Computed values

Compound; Symmetry; System; Method; Remark; Result; lab value
wurtzite GaAs; P63mc; (10-10) surface, 13.7 Å film; revPBE+D3(BJ); -; valence band maximum below the vacuum level 4.73 eV; GaAs (F-43m): ionisation energy = 5.47 eV (vacuum-cleaved surface)
Mg₅ZnO₆; P4̄m2, tetragonal; -; r²SCAN; doubtful: it includes the strain energy of another functional's geometry; energy relative to the composition-weighted average of MgO and ZnO in their Pm3̄n forms -3.037 meV atom⁻¹; -
(0 0 1)-oriented rock-salt hafnium nitride surface; -; film thickness 9.0 Å; GGA-PBEsol; -; "⟨dNN⟩ 2.184 Å; film thickness (nucleus to nucleus) 6.854 Å; smallest interatomic separation 2.112 Å"; -
boron arsenide; P6₃/mmc, hexagonal; -; r²SCAN; -; theoretical band gap 0.00 eV; BAs (cubic (zinc blende), F-43m): band gap = 1.82 eV (single crystal, 300 K, UV-visible absorption)
(1 0 0)-oriented zirconia surface; C2/m, monoclinic; film thickness 19.0 Å; GGA-PBEsol; -; specific surface energy 0.93 J m-2; ZrO2 (amorphous): mean surface energy = 0.5 J/m² (surface in air, drop solution calorimetry)
indium nitride; -; -; rSCAN; doubtful: so small a gap may close between the k-points; theoretical band gap 0.08 eV; band gap = 0.7 eV (photoluminescence)
VGaSb; P3112; (0001) surface, 11.6 Å film; GGA-PBEsol; -; electron work function 4.23 eV; -
SbSeBr; Pnma; Te substituting for Br, 1 in 8; PET-OMat-S+D3(BJ) (machine-learned potential); -; substitutional energy 1.75 eV; -
Fe2CoNiB4; Pm; -; LDA; -; "D(E) averaged from about 0.4 eV below to about 0.4 eV above EF 0.547 states/eV per atom; spin polarization P close to the Fermi level -29.05 %; largest local magnetic moment (spin contribution) 0.519 Bohr magnetons"; -
MgZn2O3; Cm; -; LDA; -; "unit-cell edge length a 5.558 Å; cell parameter along the b axis 9.624 Å; lattice parameter c 5.140 Å"; -
MgBr2; -; sheet; HSE06@PBE; -; valence band maximum below the vacuum level 8.04 eV; -
TaW₂MoN₄; P3̄m1, trigonal; niobium atom occupying a tantalum lattice site, 1 of 4 replaced; rVV10; -; D(E) averaged from about 0.4 eV below to about 0.4 eV above EF 0.430 states/eV per atom; -